Calculated properties

Measurements on RbScS2 (R-3m) find a volume of 23.98 Å³/atom (293 K, diffraction). Calculations on RbScS2 in P63/mmc with GGA-PBEsol yield a volume per atom of 23.4 Å³/atom.
With rVV10, we obtain for trigonal Al3PtNi2 in P3m1, #156 ((10-10) plane strained biaxially by +1%) a volume per atom of 14.1 Å³/atom.